Calculations on Mn₂FeCo in P4/mmm, #123 with revPBE yield a volume per atom of 11.8 Å³ per atom.

Calculations on TiSiO₄ in P6₃mc, #186 with SevenNet-l3i5 (machine-learned potential) yield a formation energy from the elements of -2.91 eV/atom.

Calculations on HfZrTi2O8 in P422 with DFT-PBEsol yield a volume per atom of 10.3 Å³ per atom.

Calculations on Cu₅In₃ in P6̄m2, #187 with DFT-PBE yield a calculated energy band gap of 0.00 eV.

With PET-OMat-S (machine-learned potential), we obtain for hcp Au in P6₃/mmc, #194 (-1.6% biaxial strain in the (11-20) plane) a ΔE vs. the undeformed cell of 1.576 meV atom⁻¹ and a mean biaxial stress (tension positive) of -0.904 GPa.

Calculations on SnGe₂Si₃N₈ in C2, #5 (-2.4% biaxial strain in the (001) plane) with HSE06@PBE yield a calculated direct band gap of 3.913 eV.

With MACE-MPA-0+D3(BJ) (machine-learned potential), we obtain for Mg₃Sb₂ in P3̄m1, #164 a volume per atom of 25.6 Å³ per atom. As measured, it has a volume of 26.18 Å³/atom (diffraction).

With GW (G0W0 from PBEsol), we obtain for BaTiO₂S in Pm, #6 a calculated direct band gap of 3.452 eV.

With DFT (LDA), we obtain for ZrSSe in P-6m2 (on the lattice of MoSSe) an average DOS within approximately ±0.2 eV of the Fermi level of 0.579 states/eV per atom.

With DFT-r2SCAN, we obtain for Hf2TiGeO8 in Cm (+0.5% biaxial strain in the (001) plane) a volume per atom of 13.0 Å³ per atom.

Calculations on MgPbSSe in R3m, #160 (-2.4% biaxial strain in the (11-20) plane) with PET-OMAD-S (machine-learned potential) yield a volume per atom of 22.2 Å³ per atom.

Calculations on CoCuAl in P3m1, #156 with DFT-PBEsol yield a v_L (polycrystal) of 5.745 km s⁻¹, a transverse sound velocity v_t of the polycrystalline aggregate of 2.940 km s⁻¹ and a Debye temperature from elastic wave velocities of 428.7 K.

Calculations on LiBeBi in P6₃/mmc, #194 with PBEsol+D3 (remark: doubtful) yield a hole effective mass (harmonic mean over directions) of 0.189 m0.

Calculations on Pb4MgS4Se in Cm with DFT-PBEsol yield a mass per unit volume of 7.152 g/cc, a mean nearest-neighbour distance of 2.789 Å, a cell parameter a of 13.68 Å, a lattice parameter b of 4.104 Å, a unit-cell edge length c of 10.11 Å and a lattice angle β of the conventional cell of 119.8 °.

With GFN1-xTB (tight binding), we obtain for AlB₃N₄ in Pm, #6 (-2% uniaxial strain along [100]) a ΔE vs. the undeformed cell of 3.814 meV atom⁻¹ and an applied uniaxial stress (σ > 0 for tension) of -7.505 GPa.

Calculations on Hg₅Se₄Te in I4̄m2, #119 with DFT-PBE (remark: doubtful: it includes the strain energy of another functional's geometry) yield a formation energy from the elements of -0.18 eV/atom.

Calculations on ScGaN2 in R-3m (on the lattice of ScInN2) with DFT-PBEsol yield a one-third of the trace of the high-frequency dielectric tensor of 10.13 and a min. optical phonon freq. at Γ (imag. as negative) of 25.98 cm^-1.

Calculations on Li₂Ni₂TeO₆ in C2/m, #12 with PBE+U yield a volume per atom of 10.6 Å³ per atom.

Calculations on AlBN₂ in P3m1, #156 with PBE+D2 yield an electron band mass of 0.50 m0.

Calculations on cubic SrHfO₃ in Pm3̄m, #221 with WC yield a volume per atom of 13.8 Å³ per atom.

Calculations on Co₄N in P4̄3m, #215 with DFT-PBE yield a total magnetic moment per atom of 0.73 Bohr magnetons per atom.

With GFN1-xTB (tight binding), we obtain for Ga₂Al₂P₃As in Amm2, #38 (+5.4% shear strain between [001] and [010]) a ΔE vs. the undeformed cell of 9.038 meV atom⁻¹ and a shear stress of 2.505 GPa.

With PBE+D3(BJ), we obtain for In4AlGaSe3S3 in Cm a volume per atom of 23.6 Å³ per atom.

Calculations on InPbTe in R3̄m, #166 with DFT (LDA) yield a volume per atom of 35.5 Å³ per atom.

Calculations on HfTi₂MoSi₈ in Pm, #6 with PET-OMAD-S (machine-learned potential) yield a formation energy from the elements of -0.57 eV/atom.

Calculations on Pb3C2Ge in P3m1 (+1.5% uniaxial strain along [0001]) with DFT-PBEsol yield an average DOS within approximately ±0.2 eV of the Fermi level of 0.244 states/eV per atom, a ΔE vs. the undeformed cell of 1.285 meV atom⁻¹ and an applied uniaxial stress (σ > 0 for tension) of 0.983 GPa.

Calculations on RuTaCN in P6₃mc, #186 with SevenNet-l3i5 (machine-learned potential) yield a formation energy from the elements of -0.13 eV/atom.

Calculations on Sn2Ge5Si in I-42m (+1% biaxial strain in the (001) plane) with DFT (LDA) yield a ΔE vs. the undeformed cell of 1.778 meV atom⁻¹ and a mean biaxial stress (tension positive) of 1.163 GPa.

Calculations on Pb2AlNbO6 in Pmm2 with DFT (LDA) (remark: doubtful) yield an electron band mass of 0.98 m0.

Calculations on Ag₂LiScCl₆ in Fm3̄m, #225 (at 6 GPa) with DFT-PBE yield a calculated energy band gap of 1.60 eV.

With PBE+D3(BJ), we obtain for TeSe₅ in C2, #5 (C2 order with 17% unlike pairs) a volume per atom of 25.6 Å³ per atom.

Calculations on YBa₂NbO₆ in P4/mmm, #123 with DFT-r2SCAN (remark: doubtful) yield a hole effective mass (harmonic mean over directions) of 0.722 m0.